Simulation summary

| Crystal | Symmetry | System | Theory | Remark | Atomic volume [Å3/atom] | lab value |
|---|---|---|---|---|---|---|
| PtNiGe | I-4m2 | - | SevenNet-l3i5 (machine-learned potential) | - | 15 | - |
| lanthanum yttriate | P-3m1 | biaxial ε_∥ = -3%, (0001) plane | PBEsol | - | 14 | - |
| ordered Mg0.75Zn0.25O | P4/mmm | - | PBE | - | 10 | - |
| rhombohedral bismuth triselenide | - | - | r2SCAN+rVV10 | - | 29 | volume 28.38 Å³/atom (diffraction) |
| L10 NiFe | - | biaxial ε_∥ = -1.5%, (001) plane | PBEsol | - | 11 | unstrained NiFe (P4/mmm): volume 11.49 Å³/atom (diffraction) |
| cubic perovskite TlGeI3 | - | - | r²SCAN | - | 40 | - |
| V3PdZn8 | P4/mmm | - | MACE-MPA-0 (machine-learned potential) | not the ground state | 14 | - |
| Ni3S4 | Fd-3m | +1.5% uniaxial strain along [111] | PET-OMat-S (machine-learned potential) | - | 15 | unstrained Ni3S4 (Fd-3m): volume 16.05 Å³/atom (diffraction) |
| cubic tungstic oxide | - | +2% [001] uniaxial strain | MACE-MPA-0 (machine-learned potential) | - | 15 | unstrained WO3 (P21/c): volume 13.22 Å³/atom (diffraction) |
| GeSi2 | I-4m2 | +1% [001] uniaxial strain | PBEsol | - | 21 | - |
| TiCoSi | P-62m | - | PBEsol | - | 13 | - |
| ordered In0.25Al0.75As | P2/m | P = 2.5 GPa | PET-OMAD-S (machine-learned potential) | - | 19 | - |
| FeMn2Ni | P4/mmm | - | PBE | not the ground state | 11 | - |
| Ba2LaRuO6 | R-3 | at 10 GPa | PET-OMat-S+D3(BJ) (machine-learned potential) | - | 15 | Ba2LaRuO6 (P-1) at ambient pressure: volume 15.59 Å³/atom (diffraction) |
| TlAlCO | P63mc | - | MACE-MPA-0 (machine-learned potential) | - | 14 | - |
| ordered Hf0.5Ti0.5GeO4 | C2/m | - | PET-OMat-S (machine-learned potential) | - | 11 | - |
| Cd3SeTe2 | I-4m2 | - | MACE-MPA-0+D3(BJ) (machine-learned potential) | - | 33 | - |
| Co2PtPd | Pmmm | - | MACE-MPA-0 (machine-learned potential) | - | 13 | - |
| Ca2CoAsO6 | C2/m | - | PBE+U | - | 11 | - |
| Na3Zr3In2C2 | P-4m2 | - | r²SCAN | - | 20 | - |
| ordered CdS0.25Se0.5Te0.25 | Pm | biaxial ε_∥ = -2%, (001) plane | PET-MAD-S 1.6 (machine-learned potential) | - | 29 | - |
| cubic barium zirconium oxide | Pm-3m | biaxial ε_∥ = +1.5%, (001) plane | LDA | - | 15 | unstrained BaZrO3 (Pm-3m): volume 14.73 Å³/atom (diffraction) |
| germanium(II) selenide | F-43m | - | r²SCAN | - | 31 | GeSe (Pnma): volume 22.57 Å³/atom (diffraction) |
| Cs2LiGaH4F2 | C2/m | +2% [001] uniaxial strain | PET-MAD-S 1.6 (machine-learned potential) | - | 17 | - |
| ordered Na0.5Li0.5NbO3 | R3 | biaxial ε_∥ = +1%, (10-10) plane | PBE | - | 12 | - |
| Ca4Bi2O | I4/mmm | - | PBEsol+D4+SOC | - | 25 | - |
| HfTa2TiSi4 | Pmm2 | - | PBE | - | 16 | - |
| RbAlPBr | Cc | biaxial ε_∥ = +1%, (100) plane | PET-MAD-S 1.6 (machine-learned potential) | - | 33 | - |
| NbMoSi4 | Cmmm | - | WC | - | 14 | - |
| tetranickel nitride | P-43m | biaxial ε_∥ = -1%, (001) plane | PBEsol | - | 10 | - |
| TiSi2O6 | C2 | - | rVV10 | - | 14 | - |
| ordered Si1.5Ge0.5C | Imm2 | - | PBEsol | - | 13 | - |